crystal  symmetry  system  observed  theory  remark  result
Pd2Cu3Au3  P2/m  -  -  MACE-MPA-0 (machine-learned potential)  -  E$_{f}$ 0.0 eV per atom
C$_{2}$Cl$_{4}$N$_{3}$P  Cmcm  -1% strain applied along the [001] axis  -  PET-OMat-S+D3(BJ) (machine-learned potential)  -  strain energy E$_{s}$ 0.150 meV atom⁻¹; uniaxial stress (+ tensile, − compressive) -0.261 GPa
CH$_{4}$N$_{2}$Se  P-42$_{1}$m  (001) in-plane biaxial strain of +1%  -  rVV10  -  effective mass of electrons 1.76 mₑ
IBr$_{3}$  P-1  -  -  DFT-LDA  -  computed band-gap energy 1.1 eV
SrMg$_{6}$Al$_{2}$  P4/mmm  (001) in-plane biaxial strain of +0.75%  -  r²SCAN  -  atomic volume 24 Å³/atom
B20 CrGe  P2$_{1}$3  P = 3 GPa  CrGe (FeSi type (B20), P213) at ambient pressure: a = 4.8 Å  GGA-PBEsol  -  cell length a 4.675 Å; density 8.104 g/cm^3; mean nearest-neighbour (NN) spacing 2.367 Å; shortest Cr–neighbor distance in the first coordination shell 2.367 Å; longest Cr bond length in the first coordination shell 2.868 Å; ΔV/V -1.635 %
KAuSe2O8  P-1  on the lattice of KAuS2O8  -  HSE  -  lowest photon energy hν with α ≥ 10 μm⁻¹ 4.342 eV; reflectivity at 589 nm 11.41 %; index of refraction at 589 nm 2.020; extinction coefficient κ (λ = 589 nm) 0.000; index of refraction at 193 nm 2.243; extinction coefficient κ (λ = 193 nm) 0.817
FePt$_{2}$Ni$_{3}$  Pmmm  P = 4 GPa  -  r²SCAN  -  mean density of states in a window of roughly ±0.2 eV centred on E$_{F}$ 0.824 states/eV per atom; spin polarization near the Fermi level -56.97 %; maximum spin magnetic moment on a single atom 3.146 Bohr magnetons
CuTlS2  P-4m2  -  CuTlS2 (I-42d): formation enthalpy = -0.2425 eV/atom (298 K, EMF with Cu4RbCl3I2 solid electrolyte)  MACE-MPA-0 (machine-learned potential)  -  E$_{f}$ -0.2 eV per atom
Sb  C2/m  -  Sb (R-3m): shear modulus = 21 GPa (polycrystal); Sb (rhombohedral, R-3m): Young's modulus = 78 GPa  HSE06+D3(BJ)  -  polycrystalline shear modulus in the Voigt-Reuss-Hill approximation 30.99 GPa; Young's modulus (Voigt–Reuss–Hill average) 77.09 GPa
CaInCuS3  Cmcm  -  -  MACE-MPA-0 (machine-learned potential)  -  bulk modulus 51 GPa
YGaSnSi  P4/mmm  (110) in-plane biaxial strain of +3%  -  HSE  -  mean density of states in a window of roughly ±0.2 eV centred on E$_{F}$ 0.335 states/eV per atom; strain energy E$_{s}$ 18.61 meV atom⁻¹; average in-plane stress (σ$_{xx}$ + σ$_{yy}$)/2 (tensile > 0) 4.347 GPa
MgHg$_{7}$S$_{4}$Se$_{4}$  P3m1  (11-20)-plane biaxial strain: +2.4%, cell clamped out of plane  -  GGA-PBEsol  -  strain energy E$_{s}$ 10.50 meV atom⁻¹; average in-plane stress (σ$_{xx}$ + σ$_{yy}$)/2 (tensile > 0) 2.585 GPa
Ta$_{3}$Pt$_{4}$Cu  Pmmm  using the Ta$_{3}$Ru$_{4}$Cu cell parameters  -  GGA-PBEsol  -  mean nearest-neighbour (NN) spacing 2.598 Å; average distance from the Pt site to its first coordination shell 2.849 Å
IrO$_{3}$  R-3c  (11-20) in-plane biaxial strain of -1%  -  r²SCAN  -  mean density of states in a window of roughly ±0.2 eV centred on E$_{F}$ 0.438 states/eV per atom; strain energy E$_{s}$ 2.388 meV atom⁻¹; average in-plane stress (σ$_{xx}$ + σ$_{yy}$)/2 (tensile > 0) -3.248 GPa
MnFe$_{3}$PdPt$_{5}$  Pmm2  -  -  GGA-PBEsol  not the ground state  lowest q = 0 optical phonon frequency ν$_{opt}$ (minus sign if imaginary) 43.42 1/cm
H$_{6}$FeO$_{3}$F$_{3}$  R3m  -  -  r²SCAN  not the ground state  net magnetic moment μ 0.4 μ_B/atom
Li2MoF6  P312  -0.5% biaxial strain in the (0001) plane  -  DFT-LDA  -  mean density of states in a window of roughly ±0.2 eV centred on E$_{F}$ 0.857 states/eV per atom; spin polarization near the Fermi level 100 %; maximum spin magnetic moment on a single atom 1.613 Bohr magnetons
Zn7Al3  C2/m  -  -  GGA-PBEsol  -  lowest q = 0 optical phonon frequency ν$_{opt}$ (minus sign if imaginary) 72.59 1/cm
InLu5N6  C2/m  on the lattice of LaLu5N6  -  HSEsol  -  computed band-gap energy 1.8 eV
Na$_{3}$VTe$_{4}$  P-43m  using the Ag$_{3}$VTe$_{4}$ cell parameters  -  B1WC  -  computed smallest valence-to-conduction band gap at the same k-point 1.916 eV
ScAgCu$_{4}$  F-43m  -  -  LDA+U  -  mean density of states in a window of roughly ±0.2 eV centred on E$_{F}$ 0.608 states/eV per atom
BePb$_{2}$SnTe$_{4}$  P2/m  -  -  MACE-MPA-0 (machine-learned potential)  -  lowest q = 0 optical phonon frequency ν$_{opt}$ (minus sign if imaginary) -268.0 1/cm
Li$_{2}$InGaSe$_{2}$Te$_{2}$  C2  -  -  GGA-PBEsol  -  bulk modulus 32 GPa
Pu$_{2}$Pt$_{2}$Sn  P4/mbm  -  -  PET-OMat-S (machine-learned potential)  without LO-TO splitting  highest optical phonon frequency at Γ 131 1/cm
Ba2CaUO6  Fm-3m  -  -  MACE-MPA-0 (machine-learned potential)  -  bulk modulus 97 GPa
YC  Fm-3m  -  -  RPA@r2SCAN  -  ΔE relative to Cmcm -131.3 meV atom⁻¹
Ru$_{3}$Co$_{4}$Sn$_{2}$  P-3m1  -  -  PET-OMat-S (machine-learned potential)  not the ground state  elastic constant C$_{44}$ 35.95 GPa; Poisson's ratio ν$_{H}$ in the Hill approximation 0.382; isotropic aggregate V$_{P}$ 4.858 km s⁻¹; S-wave velocity of the polycrystalline material 2.120 km s⁻¹; Debye temperature Θ$_{D}$ from the average sound velocity 295.3 K
C$_{7}$H$_{5}$Cl$_{2}$NO$_{2}$  P-1  using the C$_{7}$H$_{5}$Br$_{2}$NO$_{2}$ cell parameters  -  r2SCAN+D3(BJ)  doubtful  directionally averaged hole effective mass (harmonic mean) 3.503 mₑ
ScVTa$_{2}$O$_{8}$  P2  (001)-plane biaxial strain: +3%, cell clamped out of plane  -  SCAN+rVV10  -  net magnetic moment μ 0.2 μ_B/atom
AgAu4InSn2  Pmm2  -  -  GGA-PBEsol  -  cell length a 5.166 Å; lattice parameter c 4.835 Å; density 13.18 g/cm^3; mean nearest-neighbour (NN) spacing 2.849 Å
CdHgZn$_{3}$Se$_{5}$  Imm2  (001) in-plane biaxial strain of +1%  -  mBJ  -  directionally averaged hole effective mass (harmonic mean) 0.400 mₑ